[rigid-ion Morse (force field)] TiSiO4 (P2): softest optical mode frequency at q = 0 (negative if unstable) = 31.99 cm⁻¹
[PET-OMat-S (machine-learned potential)] orthorhombic MgCoO2 (Pmmm): atomic volume = 10 Å³ per atom
[DFT-PBEsol] tetragonal GeScSbSe4 (I-4m2), +2.4% uniaxial deformation along [001]: lattice parameter a = 5.545 angstrom, cell parameter along the c axis = 11.21 angstrom, mass per unit volume = 5.351 g/cm3, mean NN distance = 2.735 angstrom, distance from germanium to the closest atom in its first coordination shell = 2.773 angstrom, longest Ge–X distance (X = first-shell neighbor) = 2.918 angstrom
[DFT-PBE] orthorhombic CoNi2Cu3 (Pmmm), -1% uniaxial deformation along [010]: near-Fermi-level density of states (DOS, window half-width ≈ 0.2 eV) = 0.806 states/eV per atom, spin polarization P close to the Fermi level = -55.54 %, largest atomic spin magnetic moment = 1.739 μB, strain energy Es = 0.375 meV atom⁻¹, uniaxial tensile stress (negative in compression) = -1.031 GPa
[PET-OMat-S (machine-learned potential)] rhombohedral RuIrSi4 (R-3m): C44 = 41.62 GPa, Poisson's ratio (Hill) = 0.376, longitudinal wave velocity of the polycrystalline aggregate = 5.717 km/s, polycrystalline transverse sound velocity = 2.549 km/s, θD^el = 343.1 K
[DFT-PBE] wurtzite AlSb (P63mc), +1.2% biaxial strain in the (0001) plane: strain energy Es = 2.948 meV atom⁻¹, mean in-plane stress σ∥ (positive = tensile) = 1.308 GPa
[PBE+U] orthorhombic Gd2Pd3Ge2 (Pmma): net magnetic moment μ = 2.1 Bohr magnetons per atom
[PET-OMAD-S (machine-learned potential)] monoclinic PdPtGeSi (Pm), (001) in-plane biaxial strain of -1%: atomic volume = 15 Å³ per atom
[PBE0@PBE] rhombohedral MgCdZrGeO6 (R3): calculated minimum direct band gap = 5.524 eV
[DFT-PBEsol] trigonal CdHgZnS3 (P3m1), (0001) in-plane biaxial strain of -1.2%: strain along the (0001) plane normal = 1.001 %
[AM05] monoclinic SnGeSi10 (Cm), (100) in-plane biaxial strain of -2%: calculated bandgap = 0.3 eV
[RPBE] orthorhombic HfNiGe2Si2 (F222), external pressure of 4.5 GPa: near-Fermi-level density of states (DOS, window half-width ≈ 0.2 eV) = 0.552 states/eV per atom
[DFT (LDA)] tetragonal Ba2ZrSnO6 (P4/mmm), +1% strain along [100], no Poisson relaxation: calculated bandgap = 2.1 eV [measured: unstrained BaZr0.5Sn0.5O3 (alloy, Pm-3m): band gap 4.2 eV (UV-vis diffuse reflectance at room temperature)]
[MACE-MPA-0 (machine-learned potential)] WMoN2 (Imm2), +0.5% uniaxial strain along [010]: atomic volume = 10 Å³ per atom
[DFT-PBEsol] orthorhombic CoGe2 (Cmce): longest Co–X distance (X = first-shell neighbor) = 2.514 angstrom
[DFT-PBEsol] orthorhombic TiTaAl4 (Imma), +3% strain along [010], no Poisson relaxation: mean NN distance = 2.728 angstrom, distance from aluminum to the closest atom in its first coordination shell = 2.701 angstrom, longest Al–X distance (X = first-shell neighbor) = 2.953 angstrom
[DFT-PBEsol] tetragonal Pt2ZnAg (P4/mmm): atomic volume = 15 Å³ per atom
[DFT-PBEsol] wurtzite CdS (P63mc): atomic volume = 25 Å³ per atom [measured: volume 25.12 Å³/atom (diffraction)]
[rev-vdW-DF2] orthorhombic ordered Ge0.5Si0.5C (Pmm2): atomic volume = 15 Å³ per atom
[DFT-PBEsol] B2 CoAl (Pm-3m) (remark: doubtful): largest atomic spin magnetic moment = 0.000 μB
[DFT-r2SCAN] LiVSi2O6 clinopyroxene (C2/c): largest atomic spin magnetic moment = 1.840 μB
[MACE-MPA-0 (machine-learned potential)] hexagonal Rh5B4 (P63/mmc), +1% uniaxial deformation along [11-20]: strain energy Es = 0.516 meV atom⁻¹, uniaxial tensile stress (negative in compression) = 1.520 GPa
[PET-OMat-S (machine-learned potential)] tetragonal In3P2As (I-4m2): softest optical mode frequency at q = 0 (negative if unstable) = 55.67 cm⁻¹
[r2SCAN+D3(BJ)] SnSTe (P3m1), +1% uniaxial strain along [0001]: lattice parameter a = 3.880 angstrom, cell parameter along the c axis = 25.32 angstrom, mass per unit volume = 5.600 g/cm3, mean NN distance = 2.748 angstrom, distance from sulfur to the closest atom in its first coordination shell = 2.630 angstrom, longest S–X distance (X = first-shell neighbor) = 2.650 angstrom